DFT-LDA predicts that the (11-20) surface of GaAlN2 (space group P3m1) (4.7 Å film) has an IP of 5.70 eV.
r2SCAN+rVV10 predicts that a 2D sheet of chromium(III) oxychloride (space group Pmmn, No. 59) (2 ML) has a net spin moment of 1.00 μ_B/atom.
GGA-PBE predicts that the Hf-Nb-Al compound HfNbAl6 (space group C2/m, No. 12) has a lowest ω_opt(Γ) (< 0 if imaginary) of 134.9 cm-1.
r2SCAN meta-GGA predicts that β-lithium sulfate (space group P21/c, No. 14) has a mean atomic volume of 11.7 A^3/atom. As measured, it has a volume of 11.70 Å³/atom (diffraction).
GGA-PBEsol gives a neutral Sb-on-Ti antisite in TiSb2 (space group I4/mcm) (24-atom cell, Sb-rich) an E_f of 1.59 eV.
optB88-vdW predicts that the (11-20) Zn4CdSe3Te2 surface (space group R3m, No. 160) (6.2 Å slab) has an electron affinity χ of 3.56 eV.
PBE+D3(BJ) gives a phosphorus substitutional on selenium (P_{Se}) in hafnium diselenide (space group P-3m1, No. 164) (-0.5% biaxial strain in the (0001) plane, 1/18 doping) a computed energy of the lowest unoccupied state relative to the highest occupied state of 0.000 eV.
GGA-PBE gives the (001) surface plane of karrooite (magnesium dititanate) (15.2 Å slab) an electron affinity χ of 3.94 eV.